DFT results

Sn4SO3, sheet / HSE06 hybrid DFT / calculated band gap 2.50 eV
B2 TiZn (Pm-3m), (110) surface, 4.4 Å film / HSE06 hybrid DFT / calculated band gap 0.00 eV
ZrSiSe(100) surface (P4/nmm, tetragonal), slab thickness = 3.6 Å / DFT (PBE) / calculated band gap 0.00 eV
YNiC2 (Amm2), (010) surface, 6.7 Å film / DFT-LDA / calculated band gap 0.00 eV
Zn5CdS6 (P3m1, trigonal) / HSE06 hybrid DFT / calculated band gap 3.02 eV
beta-Si3N4 (P63/m) / DFT (PBEsol) / calculated band gap 4.11 eV [measured: Si3N4 (amorphous): band gap 4.8 eV (photoelectron spectroscopy)]
MoW2Si6(100) surface (C2/m, monoclinic), slab thickness = 11.8 Å / DFT (PBEsol) / calculated band gap 0.00 eV
InGa2Se3 (Cm) / HSE06@PBE / calculated band gap 1.32 eV
ordered SnS0.5Te0.5(11-20) surface (R-3m, rhombohedral), slab thickness = 4.3 Å / SCAN / calculated band gap 1.34 eV
MoTa2O8, sheet / r2SCAN meta-GGA / calculated band gap 2.25 eV
AlNi2Sb(100) surface (Pmn21, orthorhombic), slab thickness = 3.9 Å / DFT (PBE) / calculated band gap 0.00 eV
TiSnW2S4Se4, sheet / optB86b-vdW / calculated band gap 0.00 eV
LiAgSnSb2 (P-4m2) / DFT-LDA / calculated band gap 0.00 eV
MoK2O4 (C2/m, monoclinic) / DFT (PBEsol) / calculated band gap 4.31 eV
CrRe2(0001) surface (P-3m1, trigonal), slab thickness = 19.7 Å / DFT (PBE) (remark: doubtful) / calculated band gap 0.00 eV
ordered Mg0.25Zn0.75O(010) surface (Cm, monoclinic), slab thickness = 4.9 Å / HSE06@PBE / calculated band gap 3.63 eV [measured: Mg0.25Zn0.75O (alloy, P63mc): band gap 3.83 eV (film, optical absorption)]